Simulation summary

BiAuO2 [P21/m] / r2SCAN (remark: without LO-TO splitting) / highest optical phonon frequency at Γ: 611 1/cm
SnS [Cmc2<sub>1</sub>] / r²SCAN+rVV10 (remark: without LO-TO splitting) / highest optical phonon frequency at Γ: 237 1/cm
NASICON-type TlTi<sub>2</sub>P<sub>3</sub>O<sub>12</sub> / r2SCAN (remark: without LO-TO splitting) / highest optical phonon frequency at Γ: 1218 1/cm
Li8GeO6 [P63cm] / r2SCAN (remark: without LO-TO splitting) / highest optical phonon frequency at Γ: 783 1/cm
Y<sub>5</sub>As<sub>2</sub>O<sub>10</sub>Br [C2/m] / r2SCAN (remark: has imaginary modes; without LO-TO splitting) / highest optical phonon frequency at Γ: 771 1/cm
BiAgK<sub>2</sub> [Cmcm] / r²SCAN+rVV10 (remark: without LO-TO splitting) / highest optical phonon frequency at Γ: 171 1/cm
WBi<sub>2</sub>O<sub>6</sub> [Aea2] / r2SCAN (remark: has imaginary modes; without LO-TO splitting) / highest optical phonon frequency at Γ: 990 1/cm [experiment: WBi2O6 (orthorhombic Aurivillius, Pca21): highest zone-centre phonon 816 cm⁻¹ (powder, 300 K, Raman)]
Sn<sub>2</sub>CaSrO<sub>6</sub> [Pmc2<sub>1</sub>] / r2SCAN (remark: without LO-TO splitting) / highest optical phonon frequency at Γ: 739 1/cm
BiVO4 [Pbcn] / r2SCAN (remark: without LO-TO splitting) / highest optical phonon frequency at Γ: 897 1/cm [experiment: BiVO4 (C2/c): highest zone-centre phonon 831 cm⁻¹ (295 K, Raman scattering)]
β-AlH<sub>3</sub> / r2SCAN (remark: without LO-TO splitting) / highest optical phonon frequency at Γ: 1996 1/cm
NH4NaPO3F·H2O [Pc] / r²SCAN+rVV10 (remark: without LO-TO splitting) / highest optical phonon frequency at Γ: 3596 1/cm
orthorhombic Ba2InSe5Tm [No. 36] / r²SCAN+rVV10 (remark: without LO-TO splitting) / highest optical phonon frequency at Γ: 251 1/cm
MoLuO<sub>4</sub>Br [P-1] / r2SCAN (remark: without LO-TO splitting) / highest optical phonon frequency at Γ: 965 1/cm
NbSr<sub>2</sub>O<sub>3</sub>N [Cmcm] / r2SCAN (remark: has imaginary modes; without LO-TO splitting) / highest optical phonon frequency at Γ: 957 1/cm
InS [R3m] / r2SCAN (remark: without LO-TO splitting) / highest optical phonon frequency at Γ: 271 1/cm [experiment: InS (Pnnm): highest zone-centre phonon 317.6 cm⁻¹ (single crystal, 300 K, Raman scattering)]
Mo<sub>4</sub>Bi<sub>2</sub>BaO<sub>16</sub> [C2/c] / r2SCAN (remark: without LO-TO splitting) / highest optical phonon frequency at Γ: 975 1/cm